| Crystal | Symmetry | Case | Functional | Remark | Result | experimental value |
|---|---|---|---|---|---|---|
| LaAu3SiAl | P2/m | -3% uniaxial strain along [100] | PET-MAD-S 1.6 (machine-learned potential) | - | volume per atom 19.4 Å^3/atom | - |
| ordered Mg0.4Hg0.6Se | Imm2 | - | SevenNet-l3i5 (machine-learned potential) | - | Hill shear modulus 13.79 GPa; Young's modulus (Voigt–Reuss–Hill average) 37.26 GPa; Voigt-Reuss-Hill Poisson ratio ν_VRH 0.351; longitudinal wave velocity of the polycrystalline aggregate 3.191 km/s; transverse sound velocity v_t of the polycrystalline aggregate 1.529 km/s; θ_D^el 165.8 K | - |
| Sr2ZrRuO6 | P4/mmm | - | HSE06 | - | largest local magnetic moment (spin contribution) 0.606 Bohr magnetons | - |
| FeB-type TiSi | - | +3% (100) biaxial strain | MACE-MPA-0 (machine-learned potential) | - | total energy per atom referenced to zero strain 18.22 meV atom⁻¹; half-trace of the in-plane stress tensor (compression negative) 6.517 GPa | - |
| ordered Ge0.125Si0.875 | R3 | - | PBE | without LO-TO splitting | highest optical phonon frequency at Γ 435 cm^-1 | - |
| PbTiO3 | Amm2 | - | HSE06 | - | computed direct gap E_g,dir 3.470 eV | - |
| Sc2TaNbO8 | P1 | - | WC | doubtful: it includes the strain energy of another functional's geometry | total energy with respect to the P2 configuration with 75% unlike-atom pairs 34.81 meV atom⁻¹ | - |
| 4H-ZnS | - | initialized in form 1 of P63mc | PET-OMat-S (machine-learned potential) | - | volume per atom 20.2 Å^3/atom | volume = 19.81 Å³/atom (4-layer polytype, diffraction) |
| SrCaV2O6 | Cmcm | - | PBE+U | - | E_form -2.91 eV/atom | - |
| ordered Sn0.5Ge0.5O2 | I41/a | - | PBE | - | ρ_calc 6.533 g cm⁻³; average nearest-neighbor distance 1.853 Å; cell length a 4.866 Å; cell parameter along the c axis 10.96 Å; average Sn-site bond length (8 nearest neighbors) 2.234 Å | - |
| HfO2 | P42/nmc | - | HSE06 | - | computed direct gap E_g,dir 6.428 eV | HfO2 (phase not stated): smallest direct gap = 5.9 eV |
| TaNbC2 | P4/mmm | - | PBEsol | - | incompressibility 334 GPa | - |
| stannite Cu2ZnGeS4 | I-42m | - | HSEsol | - | computed bandgap 1.58 eV | band gap = 2.25 eV (stannite, 300 K, direct) |
| cinnabar (HgS) | P3221 | - | r2SCAN+D3(BJ) | - | computed direct gap E_g,dir 1.719 eV | band gap = 2.0 eV (α (cinnabar, hexagonal)) |
| ordered Ta0.75Nb0.25Ru | I4/mmm | uniaxial strain ε = +2.4% along [001] | PBE | - | average lateral strain -0.796 % | - |
| B1 YBi | - | - | PW91 | - | density of states within about 0.2 eV of the Fermi energy 0.148 states/eV per atom; Hill shear modulus 31.46 GPa; Young's modulus (Voigt–Reuss–Hill average) 79.21 GPa; C11 130.4 GPa; C12 17.00 GPa; C44 20.74 GPa | - |
| ordered W0.625Mo0.375 | P2 | - | SevenNet-0 (machine-learned potential) | - | Hill shear modulus 24.34 GPa; Young's modulus (Voigt–Reuss–Hill average) 71.05 GPa; Voigt-Reuss-Hill Poisson ratio ν_VRH 0.459; longitudinal wave velocity of the polycrystalline aggregate 4.568 km/s; transverse sound velocity v_t of the polycrystalline aggregate 1.253 km/s; θ_D^el 168.3 K | - |
| SnSi5C2Ge4 | Pm | - | PBEsol | - | cell length a 7.395 Å; b 3.054 Å; cell parameter along the c axis 9.377 Å; ρ_calc 4.511 g cm⁻³; average nearest-neighbor distance 2.155 Å; angle between the a and c axes of the conventional cell 94.26 degrees | - |
| Cs2NiO2 | I4/mmm | on the lattice of Rb2NiO2 | PBEsol | - | Hill shear modulus 11.66 GPa; Young's modulus (Voigt–Reuss–Hill average) 32.50 GPa; C11 58.04 GPa; C12 50.36 GPa; C13 38.45 GPa; C33 92.19 GPa | - |
| InGa5Al2As8 | Cm | - | PBE+D3(BJ) | doubtful: it includes the strain energy of another functional's geometry | E_form -0.29 eV/atom | - |
| Ti2Ru3RhAl2 | P4/mmm | -2% (001) biaxial strain | r²SCAN | - | strain component in the direction normal to (001) 1.413 % | - |
| GeBiInTe4 | - | atomically thin sheet, both in-plane lattice constants changed by +1% | PBE | doubtful | E_vac − E_CBM 4.53 eV | - |
| Zn2SSe | P3m1 | -2.4% biaxial strain in the (0001) plane | Stillinger-Weber (force field) | - | volume per atom 20.8 Å^3/atom | - |
| Cd2Zn2S3Se | P3m1 | +1.2% uniaxial strain along [1-100] | PBEsol | - | hole effective mass m_h* harmonically averaged over directions 0.344 m_0; total energy per atom referenced to zero strain 0.522 meV atom⁻¹; uniaxial normal stress (compression negative) 0.719 GPa | - |